Computed values

PBE+D3 run on InB₂As₃ in P-3m1 finished: density of states within about 0.4 eV of the Fermi energy = 0.363 states/eV per atom
PBE+rVV10L run on chromium diselenide (CrSe₂), freestanding sheet finished: density of states within about 0.2 eV of the Fermi energy = 0.781 states/eV per atom, spin polarisation near the Fermi level = 85.19 %, maximum spin magnetic moment on a single atom = 2.491 μ_B
GGA-PBE run on ordered Hf₀.₄Zr₀.₆O₂ in I4/mmm, ε_biax = +3% in the (001) plane (remark: doubtful) finished: elastic strain energy = 34.30 meV/atom
LDA+SOC run on rock-salt SiC in Fm-3m finished: calculated energy band gap = 0.00 eV [experimental value: SiC (3C): band gap = 2.3 eV (indirect; same value listed for 0 K and room temperature)]
GGA-PBE run on intermetallic La₂RhZn in P4/mmm finished: density = 7.425 g cm⁻³, average nearest-neighbor distance ⟨dNN⟩ = 3.154 Å, unit-cell edge length a = 3.700 Å, c = 7.288 Å, average distance from the Rh site to its 8 nearest neighbors = 3.118 Å
GFN1-xTB (tight binding) run on ordered Si₀.₅Ge₀.₅ in R-3m, (0001) biaxial strain, ε∥ = +1.5%, ε⊥ = 0 finished: calculated energy band gap = 0.00 eV [experimental value: Si0.5Ge0.5 (alloy, amorphous): optical gap = 1.43 eV (film, hydrogenated a-Si,Ge:H, about 50 at.% Ge, magnetron sputtered, Tauc plot)]
GGA-PBEsol run on sodium bismuth sulfide (NaBiS₂) in P-6m2 finished: density = 4.211 g cm⁻³, unit-cell edge length a = 3.997 Å, c = 8.441 Å, average distance from the Na site to its 2 nearest neighbors = 2.572 Å
GGA-PBEsol run on Sn₂PbSeTe₂ in P3m1 finished: Voigt–Reuss–Hill shear modulus = 30.39 GPa, Young's modulus E in the Hill approximation = 75.60 GPa, c11 = 88.22 GPa, c12 = 22.25 GPa, c13 = 37.65 GPa, c33 = 71.01 GPa
GGA-PBE run on indium scandium oxide InSc₃O₆ in Cm finished: mean first-shell distance at the Sc site = 2.137 Å
LDA run on BiSbS₃, freestanding sheet, under an in-plane biaxial strain of +2.4% (remark: without LO-TO splitting) finished: highest phonon wavenumber at q = 0 (without LO–TO splitting) = 265 cm⁻¹
GW (G0W0@PBE) run on A-type yttrium oxide finished: calculated energy band gap = 5.85 eV [experimental value: Y2O3 (Ia-3): band gap = 5.6 eV (approximate)]
AM05 run on ordered MoS₀.₅Te₁.₅ in Imm2 finished: calculated energy band gap = 0.58 eV
PET-MAD-S 1.6 (machine-learned potential) run on In₂CTe in R3m finished: V/N = 24.8 Å^3/atom
r²SCAN run on vacancy-ordered double perovskite Cs2SnCl6 in Fm-3m, +2.4% biaxial strain in the (001) plane, other dimensions held finished: elastic strain energy = 2.768 meV/atom, ⟨σ∥⟩ (tension positive) = 0.540 GPa
LDA run on D019 yttrium trialuminide, ε_biax = -3.6% in the (0001) plane finished: lowest zone-center optical phonon frequency (negative if imaginary) = 143.9 cm⁻¹
GGA-PBEsol run on LuAlSi₂O₇ in C2/c finished: formation energy from the elements = -3.05 eV atom⁻¹
GGA-PBEsol run on lead titanium oxide PbTiO₄ in Cmmm, (001) biaxial strain, ε∥ = +2.4%, ε⊥ = 0 finished: hole eff. mass (directional harmonic avg.) = 1.873 m0
GGA-PBE run on scandium lead tantalum oxide ScPb₂TaO₆ in Amm2 finished: maximum first-shell Sc–neighbour separation r_max = 2.166 Å
LDA run on ordered BaHf₀.₅Zr₀.₅O₃ in Fm-3m finished: V/N = 14.2 Å^3/atom
SevenNet-0 (machine-learned potential) run on strontium titanium niobium oxide Sr₂TiNbO₆ in P4/mmm finished: V/N = 13.0 Å^3/atom
rVV10 run on tin bismuth fluoride SnBiF in P-6m2 finished: density of states within about 0.2 eV of the Fermi energy = 0.500 states/eV per atom, mean carrier speed at the Fermi energy = 7.035 10⁵ m/s
PW91 run on TaNbCo6 in P-6m2, +2.4% uniaxial strain along [0001], other dimensions held finished: density of states within about 0.2 eV of the Fermi energy = 0.952 states/eV per atom
GGA-PBEsol run on titanium tantalum oxide TiTaO₄ in Cmmm, ε_biax = -0.5% in the (100) plane finished: unit-cell edge length a = 6.630 Å, lattice parameter b = 6.714 Å, c = 2.969 Å, density = 7.359 g cm⁻³, average nearest-neighbor distance ⟨dNN⟩ = 1.990 Å, smallest first-neighbour distance of titanium = 1.986 Å
GGA-PBE run on Re₆CdGeC₂ in P4/mmm finished: V/N = 13.8 Å^3/atom
r²SCAN run on K2Na2OCl2 in I4/mmm finished: effective mass of electrons = 0.47 m0
PBE+U run on barium gadolinium copper selenide BaGdCuSe₃ in Cmcm finished: V/N = 26.7 Å^3/atom [experimental value: volume = 25.84 Å³/atom (153 K, diffraction)]
HSE run on LaScSi₂O₇ in C2 finished: calculated minimum direct band gap = 6.623 eV
SevenNet-0+D3(BJ) (machine-learned potential) run on ordered Sc₀.₅Ga₀.₅N in R-3m (remark: without LO-TO splitting) finished: highest phonon wavenumber at q = 0 (without LO–TO splitting) = 675 cm⁻¹
r²SCAN run on barium tin hafnium oxide BaSnHf₂O₆ in P4/mmm, at 10 GPa finished: calculated energy band gap = 3.62 eV
HSE06@PBE run on aluminum oxychloride (AlOCl) in Pmmn, [100] axis strained uniaxially by +2% finished: calculated energy band gap = 7.10 eV
r²SCAN run on WVN2 in P4/mmm, on the lattice of ZrVN2 (remark: doubtful) finished: magnetization M = 0.36 μ_B/atom
LDA (VWN) run on MnBiSbSe4, sheet finished: magnetization M = 0.71 μ_B/atom